Calculated properties

- Ta3MoSnP3 (Amm2): PET-OMAD-S (machine-learned potential) volume 16.5 Å³ per atom
- Zn2Si2P3As (C2): DFT (r2SCAN) volume 19.5 Å³ per atom
- cubic Mo2Nb (Fd-3m): DFT (LDA) volume 16.5 Å³ per atom
- monoclinic ZnNaRbO2 (C2/c): r2SCAN+D3(BJ) volume 15.4 Å³ per atom
- CoNi (Pm-3m): PET-OMat-S (machine-learned potential) volume 10.9 Å³ per atom
- monoclinic Al4N3P (Cm): r2SCAN+D3(BJ)-ATM volume 12.5 Å³ per atom
- ZnTe: OFR2 volume 27.8 Å³ per atom [experiment: volume 28.22 Å³/atom (diffraction)]
- ilmenite-type LiAsO3 (R-3): TM volume 9.5 Å³ per atom [experiment: volume 9.48 Å³/atom (diffraction)]
- trigonal VMgCaI6 (P312): HSE06+D3 volume 37.0 Å³ per atom
- SnGeSeTe (P4mm), at 1.5 GPa: hybrid DFT (HSE06) (remark: doubtful: the cell's symmetry or starting geometry may have kept it from a lower structure) volume 27.2 Å³ per atom
- tetragonal ZnPbCdMgSe4 (I-4), uniaxial strain ε = +1% along [110]: vdW-DF2 volume 31.7 Å³ per atom
- tetragonal Ni2SrAs2 (I4/mmm), +3% (100) biaxial strain: optB86b-vdW volume 18.5 Å³ per atom